First-principles data

MoP [P-6m2], at 2 GPa
functional: PET-OMAD-S (machine-learned potential)
shear modulus (Hill average): 115.6 GPa
Young's modulus (Hill average): 296.6 GPa
elastic constant C11: 313.8 GPa
elastic constant C12: 134.2 GPa
elastic constant C13: 193.2 GPa
elastic constant C33: 441.2 GPa

tetragonal La₂Bi [I4/mmm, No. 139]
functional: r2SCAN
volume: 34 Å³/atom

tetragonal ordered Zr₀.₂₅Ti₀.₂₅Hf₀.₅N [I4̄m2, No. 119]
functional: PBE
remark: doubtful: it includes the strain energy of another functional's geometry
formation energy: -1.7 eV/atom

CsCl-type LiMg
functional: PET-OMAD-S (machine-learned potential)
bulk modulus: 25 GPa

orthorhombic W₂IrPt [Pmm2, No. 25]
functional: SevenNet-l3i5 (machine-learned potential)
lowest optical phonon at the zone centre (negative if imaginary): 44.97 cm⁻¹

hexagonal HfTaNb₂N₄ [P6̄m2, No. 187]
functional: PBEsol
volume: 11 Å³/atom

kotulskite (palladium monotelluride), 3 GPa
functional: PBE
remark: without LO-TO splitting
highest zone-center phonon: 180 cm-1

rock-salt hafnium(IV) carbide
functional: PBEsol
density: 12.94 g/cm³
mean distance to the nearest neighbour: 2.304 Å
lattice constant a: 4.607 Å
mean distance from the Hf site to its 6 nearest neighbours: 2.304 Å
expt.: density 12.3 g/cm³ (cubic, 293 K), a = 4.635 Å

rhombohedral ordered AlP₀.₅As₀.₅ [R3̄m, No. 166]
functional: r2SCAN
elastic constant C13: 64.41 GPa
elastic constant C33: 162.5 GPa
elastic constant C44: 56.66 GPa
Poisson's ratio (Hill average): 0.270
longitudinal speed of sound in a polycrystal: 6.631 km/s
transverse speed of sound in a polycrystal: 3.720 km/s

cubic lithium hydride [Fm3̄m, No. 225]
functional: PET-OMAD-S (machine-learned potential)
remark: without LO-TO splitting
highest zone-center phonon: 541 cm-1
expt.: highest zone-centre phonon 592.4 cm⁻¹

hexagonal molybdenum monoboride [P6̄m2, No. 187], cell parameters taken from MoC
functional: PBEsol
density of states within about 0.2 eV of the Fermi level: 0.782 states/eV per atom
mean Fermi velocity: 4.852 10⁵ m/s
Drude plasma energy (mean over directions): 7.596 eV
Drude plasma energy (in the basal plane): 6.921 eV
Drude plasma energy (along c): 8.792 eV
resistivity times mean free path, ρλ (mean over directions): 4.855 10⁻¹⁶ Ω m²

3R-silver indium oxide, 20 GPa
functional: HSE06@PBE
calculated smallest direct gap: 2.943 eV
expt.: AgInO2 (3-layer polytype, R-3m) at ambient pressure: smallest direct gap 3.0 eV (powder, diffuse reflectance)

Ni4GeSi3 [R3]
functional: LDA
calculated band gap: 0.0 eV

cubic MoV₂ [Fd3̄m, No. 227]
functional: MACE-MPA-0 (machine-learned potential)
formation energy: 0.0 eV/atom

tetragonal Ti₃Ru₂Al [P4/mmm, No. 123]
functional: PET-OMat-S (machine-learned potential)
remark: without LO-TO splitting
highest zone-center phonon: 329 cm-1

cubic caesium hexafluorogermanate [Fm3̄m, No. 225]
functional: PBEsol
formation energy: -2.8 eV/atom

cubic LiPd₂Pb [Fm3̄m, No. 225]
functional: optB88-vdW
calculated band gap: 0.0 eV

marcasite-type RuAs2 [Pnnm], -0.75% biaxial strain in the (100) plane
functional: PBEsol
lattice constant a: 5.460 Å
lattice constant b: 6.124 Å
lattice constant c: 2.944 Å
density: 8.463 g/cm³
mean distance to the nearest neighbour: 2.424 Å
shortest distance from Ru to its first shell of neighbours: 2.424 Å
expt.: RuAs2 (Pnnm): a = 5.41, b = 6.17 Å (on the paper's own axes); unstrained RuAs2 (loellingite, Pnnm): density 8.364 g/cm³ (298 K)

tetragonal AgMo [P4/nmm, No. 129]
functional: LDA
density of states within about 0.2 eV of the Fermi level: 0.745 states/eV per atom

InBr [Cmcm]
functional: HSE06@PBE
calculated band gap: 1.1 eV
expt.: band gap 2.13 eV (an indirect exciton gap, at 2 K, by wavelength-modulated absorption, on a single crystal)

B1 burnt lime
functional: GW (G₀W₀@PBE)
calculated smallest direct gap: 6.389 eV
expt.: smallest direct gap 6.88 eV (NaCl type, single crystal, 2 K, direct gap at X point)

B2 RhAl [Pm-3m]
functional: PBEsol
calculated band gap: 0.0 eV

β-Pd₃Mg
functional: WC
density of states within about 0.2 eV of the Fermi level: 0.920 states/eV per atom
mean Fermi velocity: 3.363 10⁵ m/s

cubic NbW [Pm3̄m, No. 221]
functional: revPBE
formation energy: 0.0 eV/atom

trigonal Ta₃WC₂ [P3m1, No. 156]
functional: PBEsol
lattice constant a: 3.084 Å
lattice constant c: 9.662 Å
density: 15.67 g/cm³
mean distance to the nearest neighbour: 2.154 Å

Si2N2O [Cmc21], +3% uniaxial strain along [010]
functional: PBEsol
lowest optical phonon at the zone centre (negative if imaginary): 163.8 cm⁻¹
mean lattice thermal conductivity at 300 K: 74.18 W/(m K)
mean lattice thermal conductivity at 300 K with a single isotope of each element: 75.30 W/(m K)

trigonal Pd₂AuSbSn [P3m1, No. 156]
functional: PET-MAD-S 1.6 (machine-learned potential)
remark: without LO-TO splitting
highest zone-center phonon: 196 cm-1

scheelite strontium tungsten oxide
functional: HSE06@PBE
calculated smallest direct gap: 6.213 eV

zinc-blende cadmium monosulfide, (111) plane strained biaxially by -1.5%
functional: PBEsol
electron effective mass: 0.11 m_e
expt.: unstrained CdS (wurtzite, P63mc): electron mass 0.205 m_e (single crystal, exciton magneto-absorption)

LaNiC2 [Amm2]
functional: PBEsol
density of states within about 0.2 eV of the Fermi level: 0.513 states/eV per atom
mean Fermi velocity: 2.925 10⁵ m/s
Drude plasma energy (mean over directions): 3.190 eV
resistivity times mean free path, ρλ (mean over directions): 15.59 10⁻¹⁶ Ω m²

tetragonal sodium acid fluoride [I4/mcm, No. 140]
functional: PBEsol
bulk modulus: 39 GPa

tetragonal ordered InP₀.₇₅As₀.₂₅ [I4̄2m, No. 121]
functional: revTPSS
remark: doubtful: it includes the strain energy of another functional's geometry
formation energy: -0.2 eV/atom